Q: What does r²SCAN give for B2Al2N3As (Pmm2)?
A: The formation energy per atom is -0.56 eV per atom.

Task: estimate the SevenNet-0 (machine-learned potential) result for ThCr2Si2-type Co2SrSi2 (remark: without LO-TO splitting).
Answer: top zone-centre optical mode 365 cm⁻¹

Q: What does evGW@r2SCAN give for ordered Sr0.5Ca0.5O (P4/mmm)?
A: The computed minimum direct band gap is 6.356 eV.

Task: estimate the GGA-PBEsol result for Sn3InAu4 (Pmm2) (using the Au4AgSn3 cell parameters) (remark: without LO-TO splitting).
Answer: top zone-centre optical mode 181 cm⁻¹

Task: estimate the GGA-PBEsol result for Mo2LaB2N (I4/mmm) (remark: without LO-TO splitting).
Answer: top zone-centre optical mode 1272 cm⁻¹

Q: What does GGA-PBEsol give for AgTl3As2Se2 (P-4m2)?
A: The VRH shear modulus G is 15.08 GPa, the Young's modulus (Voigt–Reuss–Hill average) is 40.91 GPa, the second-order elastic constant C11 is 73.99 GPa, the second-order elastic constant C12 is 28.88 GPa, the second-order elastic constant C13 is 41.34 GPa and the second-order elastic constant C33 is 56.09 GPa.

Task: estimate the PET-OMat-S (machine-learned potential) result for Na2K4PAs (P-6m2).
Answer: second-order elastic constant C44 9.39 GPa, ν_VRH 0.235, longitudinal sound speed in the polycrystalline material 3.806 km/s, polycrystalline transverse sound velocity 2.240 km/s and elastic Debye temperature θD 231.8 K

Task: estimate the r²SCAN result for Ti4CN3 (Amm2).
Answer: mean atomic volume 10.0 A^3/atom

Task: estimate the r²SCAN result for CrWB2 (Amm2) (remark: without LO-TO splitting).
Answer: top zone-centre optical mode 778 cm⁻¹

Task: estimate the rVV10 result for Sn3Ti2S7Se3 (P3m1).
Answer: mean atomic volume 23.1 A^3/atom

Q: What does SevenNet-l3i5 (machine-learned potential) give for PbCuCs2F6 (Fm-3m) (using the Cs2AgPbF6 cell parameters)?
A: The minimum optical phonon frequency ω_min at the Γ point (imaginary modes negative) is -116.3 cm⁻¹.

Q: What does GFN1-xTB (tight binding) give for ordered Sn0.125Ge0.125Si0.75 (P-42m) ((001) in-plane biaxial strain of -2.4%)?
A: The mean atomic volume is 22.7 A^3/atom.

Q: What does PET-MAD-S 1.6 (machine-learned potential) give for ScCaKF6 (P-6)?
A: The minimum optical phonon frequency ω_min at the Γ point (imaginary modes negative) is 84.97 cm⁻¹.

Task: estimate the r2SCAN+rVV10 result for MnK2Cl4Br2 (I4/mmm) (remark: doubtful).
Answer: mh* (harmonic average over directions) 1.375 m₀

Task: estimate the r²SCAN result for Hf2CSe (R-3m).
Answer: ab-plane electron-phonon resistivity at room temperature 27.35 micro-ohm cm, 300 K lattice-scattering resistivity along c 258.4 micro-ohm cm, electron-phonon coupling constant λ 0.226 and conduction-electron mean free path at room temperature 10.13 nm

Task: estimate the r²SCAN result for BaCa2PSb (P4mm).
Answer: computed minimum direct band gap 2.041 eV

Task: estimate the r²SCAN result for CuAgSb (F-43m).
Answer: unit-cell parameter a 6.158 Å, calculated density 8.337 g/cm^3, average distance from each atom to its closest neighbor 2.667 Å, distance from antimony to the closest atom in its first coordination shell 2.667 Å and longest center-to-vertex distance in the Sb coordination polyhedron 2.667 Å

Q: What does r²SCAN give for V2Al3 (P-1)?
A: The mean atomic volume is 14.3 A^3/atom.

Q: What does r2SCAN-L give for SrCa2PbTe3Se (Pm)?
A: The mh* (harmonic average over directions) is 0.681 m₀ and the mixing energy relative to SrCa2PbTe4 and SrCa2PbSe4 in the P2/m structure is 19.07 meV atom⁻¹.

Task: estimate the r²SCAN result for GaNi6Ta (P-6m2).
Answer: mean atomic volume 11.5 A^3/atom

Q: What does HISS+SOC give for YGaK2O4 (P2/m)?
A: The computed minimum direct band gap is 5.234 eV, the VRH shear modulus G is 50.85 GPa, the Young's modulus (Voigt–Reuss–Hill average) is 131.8 GPa, the ν_VRH is 0.296, the longitudinal sound speed in the polycrystalline material is 6.251 km/s and the polycrystalline transverse sound velocity is 3.364 km/s.

Q: What does r²SCAN give for trirutile Ta2MgO6 (-1.6% strain applied along the [110] axis)?
A: The mean atomic volume is 11.3 A^3/atom.
Experimentally, unstrained Ta2MgO6 (P42/mnm) has a volume of 11.38 Å³/atom (diffraction).

Task: estimate the r²SCAN result for In2ScYN4 (R-3m) (external pressure of 15 GPa).
Answer: mean atomic volume 12.0 A^3/atom

Task: estimate the GGA-PBEsol result for Sr2CaGaN3 (P4/mmm) (+5.4% shear strain between [110] and [001]).
Answer: strain energy per atom 5.370 meV atom⁻¹ and τ 1.791 GPa